DFT results

Experimentally, Ca4Sb2O (I4/mmm) has a volume of 25.53 Å³/atom (diffraction). At the MACE-MPA-0 (machine-learned potential) level, anti-K2NiF4-type Ca₄Sb₂O shows an average volume per atom of 26 A^3/atom.